Task: estimate the RS-DDH result for SnPtS3Se (Pm, No. 6).
Answer: theoretical E_gap 1.4 eV

Q: What does LDA give for TiWC (I41md, No. 109) (remark: doubtful: it includes the strain energy of another functional's geometry)?
A: The E_form is -0.5 eV/atom.

Q: What does LDA give for MgRhCu2 (I-4m2)?
A: The theoretical E_gap is 0.0 eV.

Q: What does r2SCAN+D3(BJ)-ATM give for La3BiO6 (R-3, No. 148)?
A: The volume per atom is 18 A^3/atom.

Q: What does r²SCAN give for LaPtSb (P3m1)?
A: The cell parameter a is 4.566 Å, the lattice parameter c is 4.259 Å, the ρ is 9.843 g cm⁻³ and the ⟨dNN⟩ is 2.855 Å.

Q: What does rev-vdW-DF2 give for SrCaPd2Si2 (P4mm, No. 99)?
A: The density of states within about 0.2 eV of the Fermi energy is 0.625 states/eV per atom.

Q: What does HSE06+D3(BJ) give for Ti2CCl2 (P-3m1)?
A: The E_form is -1.6 eV/atom.

Task: estimate the OFR2 result for AlB2-type hafnium diboride.
Answer: density of states within about 0.4 eV of the Fermi energy 0.095 states/eV per atom

Q: What does HSE06 give for ZnCrF6 (R-3) (+2.4% uniaxial strain along [0001], other dimensions held)?
A: The largest local spin magnetic moment μ_spin is 1.738 μB, the elastic strain energy is 1.906 meV atom⁻¹ and the uniaxial stress (tension positive) is 1.994 GPa.

Q: What does PET-OMAD-S (machine-learned potential) give for HfZrZn2 (P4mm, No. 99)?
A: The c44 is 67.67 GPa, the polycrystalline Poisson's ratio ν (Hill average) is 0.293, the polycrystalline longitudinal sound velocity is 4.104 km s⁻¹, the vt (polycrystal) is 2.218 km s⁻¹ and the Debye temperature from elastic wave velocities is 282.1 K.

Q: What does HSE06 give for Pb7Sn3 (C2/m, No. 12) (+2% biaxial strain in the (001) plane)?
A: The volume per atom is 31 A^3/atom.

Task: estimate the HSE06 result for BaSrNb2O6 (Fm-3m) (at 2.5 GPa).
Answer: density of states within about 0.2 eV of the Fermi energy 0.203 states/eV per atom

Task: estimate the MS2 result for TaHfWMo (F-43m, No. 216).
Answer: density of states within about 0.2 eV of the Fermi energy 1.117 states/eV per atom and average band velocity magnitude at EF 5.658 10⁵ m/s

Q: What does MACE-MPA-0 (machine-learned potential) give for Hg5Se3Te2 (R3m, No. 160) (on the lattice of Cd5Se3Te2) (remark: without LO-TO splitting)?
A: The highest Γ-point phonon frequency is 156 1/cm.

Q: What does HSE06 give for Al3B2As5 (Imm2, No. 44)?
A: The lowest zone-center optical phonon frequency (negative if imaginary) is 81.55 1/cm.

Task: estimate the PET-MAD-S 1.6+D3(BJ) (machine-learned potential) result for KLiS (P-6m2, No. 187).
Answer: incompressibility 30 GPa

Task: estimate the PET-MAD-S 1.6 (machine-learned potential) result for SrGe2Br5Cl (Cm, No. 8) (remark: doubtful: it includes the strain energy of another functional's geometry).
Answer: energy relative to the composition-weighted average of SrGe2Br6 and SrGe2Cl6 in their C2/m forms 5.005 meV atom⁻¹

Q: What does PBEsol give for Rb2AgIrCl6 (P-3m1, No. 164)?
A: The lowest zone-center optical phonon frequency (negative if imaginary) is 44.96 1/cm, the mean clamped-ion dielectric constant is 3.210 and the long-wavelength refractive index n∞ averaged over polarisation directions is 1.792.

Task: estimate the r²SCAN result for CuAgCdSnS4 (I-4, No. 82).
Answer: orientationally averaged effective hole mass (harmonic average) 0.239 m_0

Q: What does SevenNet-0 (machine-learned potential) give for LiFe2IO6 (R3, No. 146)?
A: The volume per atom is 12 A^3/atom.

Task: estimate the HSE03 result for chalcopyrite CuBS2 (+1% biaxial strain in the (110) plane).
Answer: theoretical E_gap 2.6 eV
In experiments on unstrained CuBS2 (I-42d), the band gap is 3.61 eV (powder, UV-Vis diffuse reflectance).

Q: What does HSE06 give for InGaN2 (P3m1)?
A: The theoretical E_gap is 1.5 eV.
As measured, In0.5Ga0.5N (alloy, wurtzite, P63mc) has a band gap of 1.75 eV (film, 295 K, optical absorption).

Task: estimate the LDA result for ScIr2RhB2 (Cmmm).
Answer: density of states within about 0.2 eV of the Fermi energy 0.465 states/eV per atom

Task: estimate the Stillinger-Weber (force field) result for Hg4ZnS5 (I-4m2, No. 119) (+1% uniaxial strain along [100]) (remark: without LO-TO splitting).
Answer: highest Γ-point phonon frequency 428 1/cm